## Hg3PbSSe3 in P3m1
r²SCAN results
E_f: -0.3 eV/atom

## Li3SbO4 in I4/mmm
SevenNet-0 (machine-learned potential) results
E_f: -1.8 eV/atom

## Al3AsIn2P4 in R3m
revTPSS results
remark: doubtful: it includes the strain energy of another functional's geometry
E_f: -0.4 eV/atom

## AsCsP2Zn4 in P4/mmm
LDA results
E_f: -0.3 eV/atom

## Ru2W3 in R-3m
MACE-MPA-0 (machine-learned potential) results
E_f: 0.3 eV/atom

## HfMo2Se8 in P-3m1
LDA results
remark: doubtful: it includes the strain energy of another functional's geometry
E_f: -0.2 eV/atom

## Y3Co2Sn4 in P-6
r2SCAN+rVV10 results
E_f: -0.6 eV/atom

## Na2O6SZr in R-3
LDA results
remark: doubtful: it includes the strain energy of another functional's geometry
E_f: -2.3 eV/atom

## AlPd2 in P6_3/mmc
HSE06 results
remark: doubtful: it includes the strain energy of another functional's geometry
E_f: -0.9 eV/atom

## ZnIn2SnAs4 in I-42m
LDA results
E_f: -0.2 eV/atom

## Fe7Pb in I4/mmm
PET-OMat-S (machine-learned potential) results
E_f: 0.2 eV/atom

## IrSnTe4 in P2/m
rVV10 results
E_f: -0.2 eV/atom

## Sn8S4SeTe3 in C2/m
GAM results
E_f: -0.2 eV/atom

## baddeleyite titanium(IV) oxide
LDA results
remark: doubtful: it includes the strain energy of another functional's geometry
E_f: -3.4 eV/atom
lab value: TiO2 (phase not stated): formation enthalpy -938.7 kJ/mol (298 K)

## Se3Te5Zn8 in P3m1
MS-PBEl results
remark: doubtful: it includes the strain energy of another functional's geometry
E_f: -0.5 eV/atom

## AlCrV in I4mm
r²SCAN results
E_f: -0.1 eV/atom

## Cu3NiPt in Imm2
r²SCAN results
E_f: 0.0 eV/atom

## CGe4Si7 in P3m1
PBEsol results
E_f: 0.2 eV/atom

## Al5CoCuPt in P4mm
SCAN results
remark: doubtful: it includes the strain energy of another functional's geometry
E_f: -0.6 eV/atom

## Pb2Po2S3Sb2 in P-3m1
LDA results
E_f: -0.3 eV/atom

## La5Pb4 in C2/m
BEEF-vdW results
remark: doubtful: it includes the strain energy of another functional's geometry
E_f: -0.5 eV/atom
lab value: La5Pb4 (Pnma): formation enthalpy -622 kJ/mol (give or take 0.022, at 300 K, by direct isoperibol calorimetry)

## BGa3N8Y4 in P3m1
PET-OMAD-S (machine-learned potential) results
E_f: -0.8 eV/atom

## AlCa2NbO6 in Fm-3m
SevenNet-l3i5 (machine-learned potential) results
E_f: -2.9 eV/atom

## CoNiSi2Zr2 in R-3m
PBEsol results
E_f: -0.4 eV/atom

## Hf4V5 in I4/mmm
r2SCAN-L results
remark: doubtful: it includes the strain energy of another functional's geometry
E_f: 0.1 eV/atom

## Co7Mo6 in R-3m
r²SCAN results
E_f: 0.1 eV/atom

## C12H4F4At2O2 in P-1
rVV10 results
E_f: -0.4 eV/atom

## Ba2HgNPt in P4/mmm
PBEsol results
E_f: -0.6 eV/atom

## As2CdPb in Amm2
PBEsol results
E_f: 0.1 eV/atom

## AlAuSe2 in R3m
PBEsol results
E_f: -0.3 eV/atom

## Cr4Ga in I4/m
N12 results
remark: doubtful: it includes the strain energy of another functional's geometry
E_f: 0.1 eV/atom

## MgHg2S3 in P-3m1
PBEsol+D3(BJ) results
remark: doubtful: it includes the strain energy of another functional's geometry
E_f: -0.6 eV/atom